Calculated properties

Fe6Al2B (P-62m) by MACE-MPA-0 (machine-learned potential) -> average volume per atom 11.4 A^3/atom
trigonal Au$_{2}$Cu$_{3}$InSn$_{6}$ (P$\bar{3}$m1) by r2SCAN -> average volume per atom 21.6 A^3/atom
cubic MnFe$_{11}$Ir$_{4}$ (Pm$\bar{3}$m) by MACE-MPA-0 (machine-learned potential) -> average volume per atom 12.9 A^3/atom
tetragonal Zr$_{5}$TiTa$_{2}$N$_{2}$ (I4/mmm) by PBEsol -> average volume per atom 17.0 A^3/atom
tetragonal NiCuIn$_{4}$ (P4/mmm) by PBEsol -> average volume per atom 19.7 A^3/atom
tetragonal Zr$_{3}$Ir (I$\bar{4}$2m) by PBEsol -> average volume per atom 20.1 A^3/atom; vs measured: volume 20.59 Å³/atom (diffraction)
Bi2SSeTe (Pm) by r2SCAN+D3(BJ) -> average volume per atom 30.1 A^3/atom
CaMg2CdSe4 (I4/mmm) by r2SCANh -> average volume per atom 22.7 A^3/atom
orthorhombic Pd$_{6}$Au$_{5}$In (Immm) by PET-OMat-S (machine-learned potential) -> average volume per atom 16.8 A^3/atom
orthorhombic MgHfTiO$_{5}$ (Cmc2$_{1}$) by r2SCAN -> average volume per atom 12.2 A^3/atom
monoclinic Ca$_{5}$N$_{2}$Se$_{2}$ (C2/m) by r2SCAN+D4 -> average volume per atom 21.6 A^3/atom
monoclinic OsRh$_{4}$ (C2/m) by LDA -> average volume per atom 13.4 A^3/atom
rhombohedral In$_{3}$Ga$_{2}$PSb$_{4}$ (R3m) by r2SCAN -> average volume per atom 30.9 A^3/atom
Li2NbVSe4 (P-6m2) by PBEsol -> average volume per atom 17.0 A^3/atom
orthorhombic YRu$_{2}$BP (Cmcm) by PET-OMAD-S (machine-learned potential) -> average volume per atom 14.6 A^3/atom
tetragonal Nb$_{4}$VIr$_{5}$ (P4/mmm) by SevenNet-0 (machine-learned potential) -> average volume per atom 15.8 A^3/atom
orthorhombic SnPb$_{2}$Mg$_{2}$Se$_{2}$Te$_{3}$ (Imm2) by PET-MAD-S 1.6 (machine-learned potential) -> average volume per atom 29.1 A^3/atom
tetragonal Mg$_{2}$Ag$_{2}$In (P4/mbm) by PET-OMat-S (machine-learned potential) -> average volume per atom 20.4 A^3/atom
tetragonal K$_{2}$PtI$_{4}$ (P4/mmm) by MACE-MPA-0+D3(BJ) (machine-learned potential) -> average volume per atom 41.5 A^3/atom
PuRu (Pm-3m) by PET-OMat-S (machine-learned potential) -> average volume per atom 19.2 A^3/atom; vs measured: volume 19.03 Å³/atom (diffraction)
MgAg2SiS4 (I-42m) by PBEsol -> average volume per atom 21.1 A^3/atom
EuSe2 (Immm) by PET-OMat-S (machine-learned potential) -> average volume per atom 28.1 A^3/atom
Ti2WP2 (P4/mbm) by PET-OMAD-S (machine-learned potential) -> average volume per atom 13.7 A^3/atom
tetragonal cadmium(II) selenide (CdSe) (P4$_{2}$/mnm) by r2SCAN -> average volume per atom 30.4 A^3/atom; vs measured: CdSe (P63mc): volume 28.05 Å³/atom (diffraction)